Simulation summary

tetragonal ordered Cs$_{1.5}$Rb$_{0.5}$Te [No. 115] by DFT-HSE06 => calculated band gap 2.56 eV
orthorhombic Ir$_3$Sc$_2$Ti [No. 65] by DFT-r2SCAN => calculated band gap 0.00 eV
orthorhombic ordered Ba$_{1.5}$Ca$_{1.5}$MoN$_4$ [No. 19] by DFT-HSE06 => calculated band gap 3.30 eV
trigonal Ba$_3$PoSe$_2$ [No. 164] by r2SCAN+rVV10 => calculated band gap 1.69 eV
SrCd2P2 [P-3m1] by GW (G₀W₀@r2SCAN) => calculated band gap 1.50 eV; vs experiment: band gap 1.29 eV (a direct gap, at 298 K, by photoluminescence, on a powder)
orthorhombic GdKMgTe$_3$ [No. 63] by DFT-HSE06 => calculated band gap 2.33 eV
triclinic Br$_{12}$La$_7$Mn [No. 2] by DFT-HSE06 => calculated band gap 0.00 eV
orthorhombic Ba$_3$MgSn$_2$ [No. 72] by DFT-HSE06 => calculated band gap 0.56 eV
tetragonal AgCoPd$_4$ [No. 123] by DFT-HSE06 => calculated band gap 0.00 eV
Mg6GaSn [P4/mmm] by DFT-r2SCAN => calculated band gap 0.00 eV
monoclinic LiO$_6$Pb$_2$Pt [No. 14] by DFT-HSE06 => calculated band gap 0.00 eV
rhombohedral Cu$_2$K$_2$O$_6$Os [No. 166] by DFT-HSE06 => calculated band gap 0.55 eV